{"formula": "the reactant complex of the gas-phase ligand exchange HfCl4 + SiH(CH3)3 → HfHCl3 + SiCl(CH3)3", "case": "singlet", "xc": "ωB97X-D3(BJ)", "Si–Cl separation for the bond created by the reaction [angstrom]": 3.66, "Si-Cl Mayer bond order (bond formed by the reaction)": 0.00}
{"formula": "bare cubic TaN(100), distorted", "case": "reaction HfI4 → HfI3* + I*, supercell area of 1.54 nm²", "xc": "RPBE//r2SCAN+rVV10", "remark": "r2SCAN+rVV10 missed its lab check on barriers; its electronic state is in doubt; the ideal slab's distortion is peculiar to this cell", "ΔE‡ (from the adsorbed state) [eV]": 0.65}
{"formula": "zinc- and titanium-codoped wurtzite AlN, with 16.7% and 16.7% of cation sites occupied, respectively", "case": "(0001) film, -3% epitaxial strain, one Al32Zn8Ti8N48 SQS supercell, single-domain state", "xc": "DFT-LDA", "remark": "not checked against measurements", "e33 [C/m2]": 1.00, "e31 [C/m2]": -0.76, "e15 [C/m2]": -0.48, "e31,f piezoelectric coefficient of a substrate-clamped film [C/m2]": -1.13}
{"formula": "TiB2", "sg": "P6/mmm, #191", "case": "O hopping between interstitial positions, along the fastest diffusion direction, in the (001) plane", "xc": "r2SCAN + harmonic transition-state theory", "remark": "not checked against measurements; most of the impurity would be trapped at vacancies, so a measured diffusivity would be lower", "common logarithm of the diffusion constant in m² s⁻¹ at 100 °C": -17.2, "common logarithm of the diffusion constant in m² s⁻¹ at 400 °C": -12.5, "common logarithm of the diffusion constant in m² s⁻¹ at 800 °C": -10.4, "Arrhenius activation energy E_a of diffusion at 400 °C [eV]": 0.78, "base-10 logarithm of the Arrhenius prefactor for diffusion in m²/s at 400 °C": -6.7}
{"formula": "amorphous Ga-Zn oxide (Ga:Zn = 2:1)", "case": "H atom (neighbours Zn at 1.71 Å (which has 3 O), Ga at 1.84 Å (3 O); nearest O at 2.47 and 2.51 Å) at an O vacancy holding one H (charge 0; as H on metal; the missing O was bonded to 2 Ga and 2 Zn; nearest metals Ga at 1.9 Å, Zn at 2.1 Å, Ga at 2.1 Å, Zn at 3.2 Å and Ga at 3.2 Å)", "xc": "r2SCAN meta-GGA", "remark": "not checked against measurements; a learned potential made the glass; this form is never the stable one in HSE06", "¹H isotropic hyperfine coupling constant [MHz]": 93, "smallest-magnitude principal value of the ¹H hyperfine tensor [MHz]": 88.0, "A_mid(¹H) (hyperfine principal value of intermediate magnitude) [MHz]": 90.0, "¹H hyperfine interaction along the principal axis of strongest coupling [MHz]": 101}
{"formula": "Co(CH2CHCH2)(CO)3* → Co(CH2CHCH)(CO)3* + H* on Si-precovered Co/Si-terminated CoSi(100) (14.1 Si/nm²)", "case": "A = 1.56 nm²", "xc": "rev-vdW-DF2", "remark": "this method missed its lab check on clean surfaces' barriers; the surface itself rearranges", "TS energy vs. gas-phase reactant [eV]": 0.14}
{"formula": "regular O site near the interface between amorphous InGa3Zn2O8 and amorphous Al2O3 on top of it", "case": "1.2 Å into the amorphous Al2O3 from interface 1, total charge +1, reaction: O-H → H on another O, sought towards the channel's middle", "xc": "r2SCAN meta-GGA", "remark": "one path at one site in one model; the reactants have a lower arrangement; the products have a lower arrangement; only H's modes are counted, with one too many at the saddle; not checked against measurements", "forward-barrier shift from zero-point motion with hydrogen [eV]": -0.032, "zero-point energy contribution to the forward reaction barrier for deuterium [eV]": -0.022, "zero-point vibrational energy correction to the reverse activation barrier, ordinary hydrogen (¹H) [eV]": -0.037, "ZPVE correction to the reverse reaction barrier with D [eV]": -0.026, "ΔZPE of reaction for H [eV]": 0.006, "ΔE_ZPE (reaction, D) [eV]": 0.004}
{"formula": "β-Si3N4(0001) with 6.0 OH and 6.0 NH per nm²", "case": "reaction O-H* + SiMe2(NMe2)2 → O-SiMe2(NMe2)* + HNMe2 (SiMe2(NMe2)2 = bis(dimethylamino)dimethylsilane), 1.50 nm² cell", "xc": "r2SCAN+rVV10", "remark": "the slab has a lower form", "length of the Si-O bond created by the reaction, measured in the product [angstrom]": 1.68}
{"formula": "4H-SiC", "case": "substitutional Au impurity at the Si site, 4H polytype, hexagonal silicon site, q = -1, 2 unpaired spins, without phonon-carrier scattering, defect density 1e20 cm⁻³, orientation-averaged", "xc": "PBEsol (partly with r2SCAN force constants) + T-matrix and Boltzmann transport", "remark": "the same calculation in r2SCAN missed its lab check on dopants that give free carriers; the defect's scattering is probably a little low; leaves out scattering by the defect's spin or reorientation; from a small supercell, whose images affect the defect strongly; rough, as its distortion may be an artifact of one k-point; the force constants are rough; sensitive to a small gap between the defect's levels", "phononic thermal conductivity k_ph at 200 K [W/(m·K)]": 119, "phononic thermal conductivity k_ph at 400 K [W/(m·K)]": 81.0, "phononic thermal conductivity k_ph at 600 K [W/(m·K)]": 63.4}
{"formula": "a-InGaZnO4 (cooling rate 270 K/ps)", "case": "Ga atom (bonded to 5 O; 3.36 Å from the defect) at interstitial H (charge -1; as H on metal; nearest metals Ga at 1.5 Å, Zn at 2.5 Å, In at 2.6 Å, Zn at 2.9 Å and In at 3.3 Å)", "xc": "r2SCAN meta-GGA", "remark": "such values missed their lab check; a learned potential made the glass; usually not the lowest form at this charge", "NQCC C_Q for Ga-71 [MHz]": 11.4, "quadrupolar asymmetry": 0.85}
{"formula": "C-doped GaAs (F-43m, 8.1×10²⁰ cm⁻³, 3.7% of As sites substituted)", "case": "neutral dopants in a periodic supercell, undoped r2SCAN lattice parameters, without SOC", "xc": "HSE06 on r2SCAN geometries", "remark": "not checked against measurements", "rms hole–defect scattering matrix element of the dopant multiplied by supercell volume Ω, for q = 0.64 Å⁻¹ at 0.34 eV from the valence band maximum [eV Å³]": 13}
{"formula": "the gas-phase reaction NiCl2 + SiH4 → NiHCl + SiH3Cl", "xc": "PBE0-D3(BJ)", "remark": "not checked against measurements", "molar enthalpy of reaction, Δ_rH_m, at 298 K [kJ/mol]": 63.8, "ΔS(298 K, 1 bar) for the reaction [J/(mol K)]": 30}
{"formula": "TiN (100), bare", "case": "reaction [C6H6N]* + RuCp2 → C5H5* + [C6H6N]Ru(C5H5) (RuCp2 = bis(cyclopentadienyl)ruthenium) at a full inhibitor layer of aniline (bound by aniline → C6H6N* + ½ H2; 4.5 per nm²), surface cell area 1.78 nm², p = 10 Pa", "xc": "transition-state theory on optB88-vdW//r2SCAN+rVV10", "remark": "not checked against measurements; from a constrained structure, not a true saddle; its electronic state is in doubt; with estimated vibrations", "log10 k_fwd (k_fwd in s⁻¹, adsorbed reactant) at 250 °C": -34.2}
{"formula": "SmScO3", "sg": "Pnma", "xc": "r2SCAN+rVV10", "remark": "this method missed its lab check; 4f levels left out", "calculated E_g [eV]": 5.0, "expt.": "SmScO3 (Pnma): band gap = 5.55 eV (film, ellipsometry)"}
{"formula": "ferroelectric LiTaO3", "sg": "R3c, #161", "case": "Cl interstitial", "xc": "r2SCAN meta-GGA", "Bader charge of the Cl atom in charge state +5 [e]": 1.64, "Bader charge of the Cl atom in charge state -1 [e]": -0.66}
{"formula": "SiHF2(a) → SiHF(a) + F(a) on the Si-terminated (112) face of the tetragonal polymorph of MoSi2", "xc": "harmonic transition-state theory on RPBE//rev-vdW-DF2", "remark": "the saddle is mainly another motion than the bond's breaking", "200 °C forward rate constant, log10(k/s⁻¹)": 4.9, "300 °C forward rate constant, log10(k/s⁻¹)": 6.2, "400 °C forward rate constant, log10(k/s⁻¹)": 7.0, "log10 k_b (s⁻¹ per site, unit coverages) at 300 °C": 6.2}
{"formula": "reaction in which Br2 in water oxidizes the indium–antimony bond of the InSb model cluster InCl2(H2O)-SbH2", "case": "etchant conc. 1 M, single-step oxidation, 3 added explicit H₂O", "xc": "ωB97M-V/SMD//B3LYP-D4", "remark": "this method missed its lab check; rough, as its top isn't a saddle; B3LYP-D4 and ωB97M-V disagree, so the saddle may be misplaced; the metal has fewer neighbors than in many solids, so may react far more easily than its film; the metal may hold too few waters; ωB97M-V's barriers on metals are below measured ones", "Gibbs energy of activation at 25 °C taken as the largest increase from the reactants or any preceding minimum [kJ/mol]": 43.7, "log10 k (Eyring, per bond, k in s⁻¹, 25 °C, 1 M etchant)": 5.1}
{"formula": "Sb on Zr's site in amorphous Zr61Ni39", "case": "mean over sites", "xc": "r2SCAN meta-GGA", "remark": "not checked against measurements; a learned potential made the glass; only 1 site gave a value; sites were chosen for an easy hop of the host's atom", "binding energy of the solute–V_Zr pair at neighbouring sites (positive = bound) [eV]": 0.34, "migration energy for exchange with a neighbouring Zr vacancy [eV]": 0.60}
{"formula": "gas-phase ion-pair formation e⁻ + ZnCl2(SMe2) → ZnCl(SMe2)⁺ + Cl⁻ + e⁻", "xc": "ωB97M-V//ωB97X-D3(BJ)", "remark": "not checked against measurements", "thermochemical reaction threshold ΔE(0 K) [eV]": 6.97}
{"formula": "second transition state in the aqueous cleavage of the Si-H bond of SiH(SiH3)2-H (a cluster model of silicon) by OH⁻", "case": "6 further explicit waters, etchant at 1 mol/L, associative path; at this point: Si-H breaks and H transfer", "xc": "B3LYP-D4/C-PCM", "d(Si–H) for the bond to the leaving group [angstrom]": 2.079, "magnitude of the unstable-mode frequency [cm⁻¹]": 757}
{"formula": "magnesium and titanium co-doped AlN, hexagonal BN-like polymorph with planarity enforced, 12.5% and 12.5% of cation sites respectively", "case": "no applied stress, one SQS realization with cell contents Al36Mg6Ti6N48", "xc": "DFT-LDA", "remark": "not checked against measurements", "lattice parameter a [angstrom]": 3.329, "cell parameter c [angstrom]": 4.137}
{"formula": "gaseous IrH3", "case": "name: iridium trihydride", "xc": "ωB97M-V without VV10//ωB97X-D3(BJ)", "remark": "not checked against measurements", "mean electronic polarisability at zero frequency [Å^3]": 5.72}
{"formula": "hydrogen abstraction from NH3* by acac*, yielding NH2* and Hacac*, on Rh(211)", "case": "Hacac: acetylacetone (enol), acac: acetylacetonate", "xc": "rev-vdW-DF2", "remark": "this method missed its lab check; a lower minimum lies just before the saddle", "activation energy relative to the separately adsorbed reactants [eV]": 0.98}
{"formula": "gas-phase dissociative electron attachment e⁻ + SiH3Ph → SiH2Ph + H⁻", "xc": "r2SCAN-D4//ωB97X-D3(BJ)", "remark": "not checked against measurements", "thermochemical reaction threshold ΔE(0 K) [eV]": 2.93}
{"formula": "removal of one neutral iodine atom from gaseous SnH2I2⁻ to leave SnH2I⁻", "xc": "ωB97M-V//ωB97X-D3(BJ)", "remark": "not checked against measurements", "D(0 K) [eV]": 1.67}
{"formula": "SiON wet-etch step in which HF2⁻ cleaves the Si-O bond of the model cluster Si(NHSiH3)2(OH)-OSiH3 in water", "case": "with 3 extra explicit water molecules and 1 M etchant, via an associative route", "xc": "ωB97M-V/SMD//B3LYP-D4", "remark": "this method missed its lab check", "electronic energy of the reactant complex relative to the isolated reactants [kJ/mol]": -49.6, "relative electronic energy of TS1 (Si–F bond forming, separated reactants = 0) [kJ/mol]": -30.4, "E_elec rel. to isolated reactants (INT, adduct) [kJ/mol]": -53.2, "ΔE(TS2, Si–O cleavage + H transfer) vs. separated reactants [kJ/mol]": -31.8, "electronic energy of the product complex relative to the isolated reactants [kJ/mol]": -75.7}
{"formula": "MgO", "sg": "Fm-3m, #225", "case": "complex of a Mg-site vacancy and a substitutional Li impurity at the Mg site, most stable configuration of each charge state", "xc": "DD-r2SCAN", "remark": "the supercell may bias an open shell's anisotropy; not checked against measurements", "minimum dE_f/dε over defect orientations for biaxial tensile strain in the (001) plane, charge state 0 [meV/%]": -103, "max. slope of formation energy vs. (001) biaxial tensile strain across orientational variants of the defect, charge 0 [meV/%]": 8, "dE_f/dε for uniaxial stress ∥ [110] (ε > 0 in tension, q = 0, min. over orientations) [meV/%]": -48, "highest slope of formation energy vs. tensile strain among defect orientations, uniaxial stress along [110], charge 0 [meV/%]": 50}
{"formula": "gaseous CoS⁺", "case": "quintet, cation of: cobalt monosulfide", "xc": "PBE0-D3(BJ)//ωB97X-D3(BJ)", "remark": "the singlet is spin-contaminated, so the true gap may differ much", "spin-splitting energy E_singlet − E_quintet (no ZPE) [eV]": 0.58}
{"formula": "AlF3 + H2O2 → Al(OOH)F2 + HF protolysis transition state in the gas phase", "case": "singlet PES", "xc": "ωB97X-D3(BJ)", "length of the forming H–F bond [angstrom]": 0.95, "Mayer bond order of the forming H-F bond": 0.86}
{"formula": "aqueous equilibrium [Fe(H2O)6]³⁺ + C10H12N2O8⁴⁻ ⇌ [Fe(C10H12N2O8)(H2O)]⁻ + 5 H2O", "case": "ligand, in any protonation state: ethylenediaminetetraacetate", "xc": "PBE0-D3(BJ)/SMD//B3LYP-D4 with 12 explicit outer waters", "remark": "the same calculation in ωB97M-V/SMD missed its lab check; the method's mean absolute error on like measurements is 2.2 log units; a ligand is largely a radical, so the oxidation state is only formal", "log10 of the association constant at 25 °C": 45.4}
{"formula": "Si", "sg": "Fd-3m", "case": "ordered alloy with As on 1 of 16 Si sites, neutral Si15As cell of symmetry F-43m", "xc": "r2SCAN meta-GGA", "mean lattice parameter ⟨a⟩ (host-cell basis) [angstrom]": 5.445, "misfit volume per As solute atom with respect to the pure host [Å^3]": 0.8}
{"formula": "SiO2 on the polar faces of 4H-SiC", "case": "Si atom (bonded to 4 O at 1.61 to 1.65 Å; 1.5 Å into the amorphous SiO2 from the interface at the C face (000-1) of 4H-SiC) in a stack", "xc": "HSE06 hybrid DFT", "remark": "one small model of the interface", "net charge on Si from ground-state IAO population analysis [e]": 1.79}